DFT-PBEsol predicts that the TiHfCN(11-20) surface (#160) (4.7 Å slab) has a D(E) averaged from about 0.2 eV below to about 0.2 eV above EF of 0.337 states/eV per atom.
DFT-PBE gives the zinc-blende hafnium carbide(110) surface (3.6 Å slab) an ionization potential (IP) of 3.8 eV.
DFT-r2SCAN gives the point defect Al_{Sn} (next to 4 Sn) in Sn2SiGe3 (#156) (1/12 substitution) a substitutional energy of -0.4 eV.
DFT-PBE predicts that MoMnCo2P2 (#31) has a D(E) averaged from about 0.4 eV below to about 0.4 eV above EF of 0.764 states/eV per atom, a spin polarization near the Fermi level of 5.40 % and a maximum local spin moment of 2.736 μ_B.
When the (10-10) surface of ZnO (P63mc) is measured, the ionisation energy is 7.82 eV ((10-10) face). HSE06@PBE gives a (10-10)-oriented surface of zincite (zinc oxide) (5.7 Å slab) an ionization potential (IP) of 7.4 eV.
revPBE gives a neutral O interstitial in Pb2TiHfO6 (Pmm2) (30-atom cell, from the pure elements) (remark: doubtful: it includes the strain energy of another functional's geometry) an energy of formation of 1.4 eV.
PBE+D3(BJ) predicts that the point defect As_{Se} (site 2 of 2) in ordered InTe0.25Se0.5S0.25 (#156) (1/8 substitution) has a lattice parameter along the a axis of 4.089 Å, a c-axis length of 16.66 Å, an average nearest-neighbor distance at the 3-coordinate dopant site of 2.611 Å and a change in cell volume per atom of -0.486 %.
As measured, Li2CaSiO4 (I-42m) has a volume of 10.33 Å³/atom (diffraction). DFT-PBEsol gives lithium calcium silicate (Li2CaSiO4) (#121) a mean atomic volume of 10 Å³/atom.
PET-OMat-S (machine-learned potential) gives the point defect Va_{Ru}^{0} (next to 1 Ge, 6 Ru and 6 Si) in ordered RuGe0.25Si0.75 (#146) (32-atom supercell, referenced to the pure elements) an energy of formation of 1.3 eV.
DFT (LDA) gives a neutral O interstitial in wurtzite MgS (P63mc) (under +1.6% of biaxial strain in the (0001) plane, 36-atom cell, S-rich) (remark: doubtful: it includes the strain energy of another functional's geometry) an energy of formation of -0.9 eV.
revPBE+D3(BJ) gives Si2CO2 (#119) a theoretical Eg of 2.7 eV.
DFT-PBE predicts that the point defect S_{Cl} (13-fold site) in ordered Ba0.5Ca0.5FCl (#99) (x_S = 12.5%) has a M_tot per cell of 1 μ_B and a maximum local spin moment of 0.819 μ_B.
DFT-HSE06 predicts that Pb substituting for Al in Ga3AlN2P2 (P3m1) (1 in 4) (remark: doubtful: the step to a band edge, which was taken from another method's bands, may not hold here) has a theoretical energy gap between occupied and unoccupied states of 0.000 eV.
PBE+D3 gives the CuZn(11-20) surface (#166) (6.6 Å slab) a vacuum work function of 4.2 eV.
PBE+D3(BJ) predicts that the point defect Va_{Te}^{0} (site 2 of 2) in ordered MoS0.5Se0.5Te (#156) (24-atom supercell, referenced to the pure elements) has an energy of formation of 2.5 eV.
DFT-PBE gives the point defect Va_{Ca}^{0} in cotunnite-type calcium fluoride (F-rich case, periodic cell with 24 atoms) (remark: doubtful: it includes the strain energy of another functional's geometry) an energy of formation of 1.4 eV.
revPBE predicts that 1T-HfS2 (P-3m1) (remark: doubtful: it includes the strain energy of another functional's geometry) has a formation energy from the elements of -1.5 eV/atom.
PBE+D3(BJ) gives a sheet of MoReSe4 (#8) (1L nanosheet) an average distance from each atom to its closest neighbor of 2.515 Å, a distance between the outermost atomic planes of 3.609 Å, a lattice parameter along the a axis of 3.202 Å and a unit-cell parameter b of 5.708 Å.
Experimentally, Zr (P63/mmc) has a = 3.22 Å (hcp, 298 K) and a density of 6490 kg/m³ (343 K). DFT-r2SCAN gives hcp zirconium a lattice parameter along the a axis of 3.241 Å, a c-axis length of 5.166 Å, a crystal density of 6.445 g/cc, an average distance from each atom to its closest neighbor of 3.190 Å and a minimum nearest-neighbour distance of 3.190 Å.
r2SCAN+rVV10 gives the Cu3Au-type MnPt3(111) surface (11.2 Å slab) a magnetic moment of 1.2 μB per atom.
DFT-PBEsol gives a neutral Li interstitial in zinc-blende GaN (F-43m) (32-atom cell, N-rich) an energy of formation of 1.8 eV.
DFT-PBE predicts that the point defect Sb_{As} in lautite (CuAsS) (1/8 substitution) has a lattice parameter along the a axis of 11.51 Å, a unit-cell parameter b of 3.857 Å, a c-axis length of 5.501 Å, an average nearest-neighbor distance at the 4-coordinate dopant site of 2.613 Å and a change in cell volume per atom of 1.910 %.
DFT-PBEsol predicts that ordered Cd0.2Hg0.8S (#119) has a lattice parameter along the a axis of 4.154 Å and a c-axis length of 29.24 Å.
DFT-PBEsol predicts that the Pb2SnCd2S5(11-20) surface (#160) (4.0 Å slab) has a theoretical Eg of 1.9 eV.
SevenNet-l3i5 (machine-learned potential) gives the VWMoSi6(100) surface (#42) (9.1 Å slab) a specific surface energy of 1.6 J/m^2.
DFT-HSE06 gives the LiBeAs(100) surface (#129) (7.5 Å slab) an ionization potential (IP) of 4.5 eV.
DFT (LDA) predicts that the BaMnGe(100) surface (#129) (5.9 Å slab) (remark: doubtful: this method may have relaxed the cell to another structure than the given one) has a magnetic moment of 0.4 μB per atom.
DFT-PBE predicts that the CoPtSi2(001) surface (#4) (14.4 Å slab) has a vacuum work function of 5.0 eV.
DFT-r2SCAN predicts that the point defect B_{C} in Hf4CN3 (#221) (1/4 substitution) has a substitutional energy of 0.7 eV.
DFT-PBE predicts that the Sr2CuO4(001) surface (#139) (6.0 Å slab) (remark: doubtful) has a D(E) averaged from about 0.2 eV below to about 0.2 eV above EF of 0.363 states/eV per atom.
PET-OMat-S (machine-learned potential) predicts that the point defect Bi_{Pb}^{0} in PbBi2Te4 (#160) (28-atom supercell, referenced to the pure elements) (remark: doubtful: it includes the strain energy of another functional's geometry) has an energy of formation of 0.3 eV.
DFT-PBEsol predicts that the LiAgCl2(11-20) surface (#166) (7.4 Å slab) has a specific surface energy of 0.3 J/m^2.